Simulation summary

We ran DFT-PBEsol on a sheet of Ta3BrCl7 and found that its formation energy is -1.25 eV per atom. When GeSiSO3 in P1 is calculated with DFT-PBE, the formation energy is -1.65 eV per atom. When ordered Mg0.4Zn0.6O in Cm is calculated with PBE+D3(BJ) (remark: doubtful: it includes the strain energy of another functional's geometry), the formation energy is -1.93 eV per atom. When In6Al2Sb5As3 in C2 is calculated with DFT-PBE, the formation energy is -0.18 eV per atom. When MnCoNi2 in Pmmm is calculated with DFT (LDA) (remark: not the ground state), the formation energy is 0.06 eV per atom. When an isolated sheet of AgSbBr4 in P2/m (1 ML) is calculated with DFT (LDA) (remark: doubtful: it includes the strain energy of another functional's geometry), the formation energy is -0.69 eV per atom. When Hf2PbSi3N8 in C2 is calculated with SCAN (remark: doubtful: it includes the strain energy of another functional's geometry), the formation energy is -0.92 eV per atom. We ran r2SCAN+D3(BJ) on ordered Hf0.5Ti0.5Se2 in C2/m and found that its formation energy is -1.41 eV per atom. We ran PBE+D3(BJ) on Cd3SeTe2 in P31m and found that its formation energy is -0.50 eV per atom. When demicheleite-(I) (BiSI) in Pnma is calculated with MACE-MPA-0+D3(BJ) (machine-learned potential), the formation energy is -0.67 eV per atom. Measurements on BiSI (Pnma) find a formation enthalpy of -121.2 kJ/mol (powder, 298 K, EMF with an ionic-liquid electrolyte). When SnPbGe2Bi4Te10 in P1 is calculated with DFT (LDA) (remark: doubtful: it includes the strain energy of another functional's geometry), the formation energy is -0.14 eV per atom. When NbSiC2 in R3m is calculated with AM05 (remark: doubtful: it includes the strain energy of another functional's geometry), the formation energy is 0.15 eV per atom.